DFT results

We ran TPSS on Sc2CaO4 [No. 227] (remark: doubtful: it includes the strain energy of another functional's geometry) and found that its formation energy is -3.46 eV per atom.
When Sn3La4 [No. 148] is calculated with PET-OMAD-S (machine-learned potential) (remark: doubtful: it relaxed to a cell whose proportions differ from the given one's by over 8%), the bulk modulus is 45 GPa.
We ran DFT-LDA on NiCr8 [No. 139] and found that its density of states within about 0.2 eV of the Fermi level is 1.260 states/eV per atom.
We ran r2SCAN+SOC on PtRhFe [No. 107] ([001], [100] shear strain component = +2.4%) (remark: not the ground state) and found that its magnetic moment is 1.37 μB per atom.
We ran MEAM (force field) on NiCoFeMn [No. 160] and found that its shear modulus (Hill average) is 66.11 GPa, its Young's modulus (Hill average) is 176.8 GPa, its elastic constant C11 is 281.6 GPa, its elastic constant C12 is 133.9 GPa, its elastic constant C13 is 122.5 GPa and its elastic constant C33 is 303.6 GPa. In the lab, NiCoFeMn (Fm-3m) shows a shear modulus of 77 GPa (polycrystal).
When C13H10N4O5 [No. 5] is calculated with r2SCAN+D3(BJ), the calculated band gap is 2.03 eV.
When Cs3SO4H [No. 215] is calculated with r²SCAN, the calculated smallest direct gap is 3.477 eV.
When HfS2O6 [P-3m1] is calculated with HSE06+D3(BJ), the calculated band gap is 5.60 eV.
We ran HSE on Ag2CaS2 [No. 164] (at 5 GPa) and found that its volume is 19.5 Å³ per atom.
When CoSb2O6 [No. 162] is calculated with GGA-PBEsol, the lattice constant a is 5.198 Å, the lattice constant c is 4.407 Å, the density is 6.416 g/cm³ and the mean distance to the nearest neighbour is 2.023 Å. Experimentally, it has a = 5.132, c = 4.552 Å (powder XRD).
We ran GGA-PBEsol on ZnHg3STe3 [No. 160] and found that its lowest optical phonon at the zone centre (negative if imaginary) is 17.27 cm⁻¹, its reflectance at 589 nm is 36.57 %, its refractive index at 589 nm is 3.368, its extinction coefficient at 589 nm is 1.469, its refractive index at 193 nm is 1.428 and its extinction coefficient at 193 nm is 2.127.
We ran PET-OMat-S (machine-learned potential) on CoFeMg6C8 [No. 2] and found that its bulk modulus is 74 GPa.